Simulation summary

r2SCAN gives NaYMgMoO6 [Pc] a bulk modulus B0 of 144 GPa.
r2SCAN+rVV10 gives the (10-10) surface of La2Pd12P7 [P-6] a surface energy σ of 1.23 J/m^2.
r2SCAN+U, at the ground state's structure predicts that K3YH6 [P2_1/c] has a predicted Ce³⁺ 5d level position below the host CBM of 0.87 eV.
r2SCAN+rVV10 gives NaTl4In5Se10 [I4/m] a formation energy of -0.72 eV per atom.
PBEsol predicts that TaPd3Te [Amm2] has a modulus of elasticity in shear of 45 GPa and a Young's modulus E of 111 GPa.
r2SCAN+rVV10 gives Cd(OH)F [Pnma] a magnetic moment of 0.00 Bohr magnetons per atom.
r2SCAN+D3 gives ZrCl3 [P6_3/mcm] a V/N of 26.5 Å³/atom. When ZrCl3 (C2/m) is measured, the volume is 40.84 Å³/atom (diffraction).
r2SCAN predicts that a (122)-oriented IrPt3Si2 surface [Pmn2_1] has a surface energy σ of 1.99 J/m^2.
r2SCAN gives ZnGaPS [R3m] a ρ of 4.12 g/cc, a ΔE vs. competing phases of 25 meV per atom and an atomization energy per atom of 3.39 eV per atom.
r2SCAN predicts that Ba2PbUO6 [P2_1/c] has a modulus of elasticity in shear of 36 GPa and a Young's modulus E of 97 GPa.
r2SCAN gives SmScAl [I4/mmm] a V/N of 26.4 Å³/atom.
HSE06 predicts that Sr2ZrSnSi2O10 [Pna2_1] has a magnetic moment of 0.00 Bohr magnetons per atom.
r2SCAN gives Ta3CoGe2C [Fd-3m] a modulus of elasticity in shear of 126 GPa and a Young's modulus E of 320 GPa.
r2SCAN predicts that Co6Zn2CN [P4/mmm] (remark: the magnetic order is undecided) has a maximum atomic magnetic moment μ_max of 1.17 μ_B, a magnetisation μ0M of 0.73 T, a magnitude of the spin polarization at the Fermi level of 52 % and an energy of the lowest non-ferromagnetic order relative to the ferromagnetic state of 0.0 meV per magnetic atom.
r2SCAN predicts that KHf4Ta2N9 [C2/m] has a magnetic moment of 0.00 Bohr magnetons per atom.
r2SCAN predicts that YSi [Pnma] has a bulk modulus B0 of 93 GPa.
r2SCAN predicts that Hf2Ti5Al13 [P4/mmm] has a ρ of 4.83 g/cc, a ΔE vs. competing phases of 79 meV per atom, an atomization energy per atom of 4.54 eV per atom and a DOS at the Fermi level of 0.49 per eV per atom.
r2SCANh predicts that Sr16Ti6IrNbO32 [P-1] has a bandgap calculated with spin–orbit coupling (SOC) of 1.69 eV, a ρ of 5.41 g/cc and a ΔE vs. competing phases of -4 meV per atom.
r2SCAN+rVV10 gives V14Mo14O76Te [P1] a V/N of 13.6 Å³/atom.
r2SCAN gives Co3Ni2Pd [C2/m] a formation energy of 0.02 eV per atom.
r2SCAN+rVV10 predicts that CsBe4As3 [P4/mmm] has a ρ of 4.41 g/cc, a ΔE vs. competing phases of -38 meV per atom and an atomization energy per atom of 3.55 eV per atom.
r2SCAN+U predicts that a neutral O vacancy in BaLaCuTiO6 [Pma2] (O-rich) has a defect formation energy of 0.77 eV.
r2SCAN gives Ta3GaN [Cmcm] a ρ of 14.59 g/cc, a ΔE vs. competing phases of 48 meV per atom, an atomization energy per atom of 7.02 eV per atom and a DOS at the Fermi level of 0.38 per eV per atom.
r2SCAN+rVV10 predicts that BaBiInS4 [Pnma] has a formation energy of -1.19 eV per atom.
r2SCAN gives a (110)-oriented GaAs surface [P4_2/mnm] a surface energy σ of 0.60 J/m^2. As measured, GaAs (zinc-blende, F-43m) has a surface energy of 0.86 J/m² ((110) face).
r2SCAN gives AgBiS2 [P3_121] a clamped-ion permittivity ε∞ computed with the r2SCAN functional of 12.67.
r2SCAN predicts that CuBO2 [Fddd] has a V/N of 14.8 Å³/atom.
r2SCAN predicts that Ca5Si3 [I4/mcm] has a mean surface energy of the equilibrium morphology of 0.82 J/m^2, a fraction of the Wulff shape covered by the predominant {hkl} family of 50 %, a particle flatness (Wulff model) of 1.07, an elongation of the crystal's equilibrium form of 1, a sphericity of the equilibrium crystal shape of 0.94 and a formation energy of a 5-nanometer particle of -0.387 eV per atom.
r2SCAN predicts that a (110)-oriented Cu2Ga2TeSe3 surface [C2] has a surface energy σ of 0.44 J/m^2.
r2SCAN predicts that a (011)-oriented Sr5NiPd2Zn2 surface [Pnma] (no spin) has an electron work function of 2.59 eV.
r2SCAN, harmonic gives BaCaPd4Si4 [P4/mmm] a r2SCAN frequency of the lowest optical mode at Γ (negative values denote imaginary frequencies) of 70 1/cm, a highest zone-centre mode frequency from r²SCAN, neglecting LO–TO splitting of 349 1/cm, a lowest wavenumber of the cell-doubling phonons calculated with r2SCAN (negative if imaginary) of -4 1/cm and a highest r2SCAN phonon frequency of 354 1/cm.
r2SCAN predicts that WIr8Pb [I4/mmm] has a ρ of 19.28 g/cc, a ΔE vs. competing phases of 46 meV per atom, an atomization energy per atom of 6.88 eV per atom and a DOS at the Fermi level of 0.64 per eV per atom.